Simulation summary

Bi3Te2S [P-3m1], neutral S interstitial, 36-atom cell; HSE; theoretical width of the largest electronic gap close to EF 0.239 eV; theoretical energy gap between occupied and unoccupied states 0.239 eV
rhombohedral BaO3Ti [R3m], neutral Ti(i) defect, supercell size: 35 atoms; GGA-PBE (remark: doubtful: the moment doesn't fit the electron count, so bands are partly filled on this k-mesh); theoretical width of the largest electronic gap close to EF 1.916 eV; theoretical energy gap between occupied and unoccupied states 0.000 eV; vs expt.: undoped BaO3Ti (tetragonal, P4mm): band gap 3.3 eV
AlGa3O6 [R3], neutral Ga(Al) defect, supercell size: 40 atoms; r2SCAN0; theoretical width of the largest electronic gap close to EF 6.443 eV; theoretical energy gap between occupied and unoccupied states 6.443 eV; vs expt.: Al0.5Ga1.5O3 (alloy, monoclinic beta, C2/m): band gap 5.15 eV (film, XPS energy loss onset)
sillimanite (Al2O5Si) [Pnma], Ge(Si) defect, 1 out of 4; HSE06@PBE; theoretical width of the largest electronic gap close to EF 6.637 eV; theoretical energy gap between occupied and unoccupied states 6.637 eV; vs expt.: undoped Al2O5Si (Pnma): band gap 9.1 eV (single crystal, XPS valence edge plus core-level electron energy loss onset)